Li<sub>4</sub>CuNBrCl (No. 44), +0.5% biaxial strain in the (010) plane | HSE06 hybrid DFT | calculated minimum direct band gap: 2.460 eV
BeZn3O4 (I-42m), at 7.5 GPa | DD-PBE0 | calculated minimum direct band gap: 4.317 eV
KTaO<sub>3</sub> (No. 148) | HSE06 hybrid DFT | calculated minimum direct band gap: 5.752 eV; vs experiment: KTaO3 (Pm-3m): smallest direct gap 4.35 eV (single crystal, spectroscopic ellipsometry)
In<sub>4</sub>Al<sub>3</sub>P<sub>6</sub>Sb (No. 8), +4.5% shear strain between [001] and [010] | HSE06 hybrid DFT | calculated minimum direct band gap: 1.727 eV | E<sub>strained</sub> − E<sub>unstrained</sub>: 7.266 meV per atom | shear stress component: 2.118 GPa
ordered Cd<sub>0.2</sub>Hg<sub>0.6</sub>Zn<sub>0.2</sub>Te (No. 44), at 2 GPa | HSE06 hybrid DFT | calculated minimum direct band gap: 0.729 eV
ordered Ga<sub>0.5</sub>Al<sub>0.5</sub>P<sub>0.5</sub>As<sub>0.5</sub> (No. 160) | N12-SX | calculated minimum direct band gap: 2.284 eV
CaLa2TiO6 (R3), on the lattice of CaLa2HfO6 | HSE06 hybrid DFT | calculated minimum direct band gap: 5.166 eV
Sr<sub>2</sub>PtO<sub>4</sub> (No. 65) | GGA-PBEsol | calculated minimum direct band gap: 1.009 eV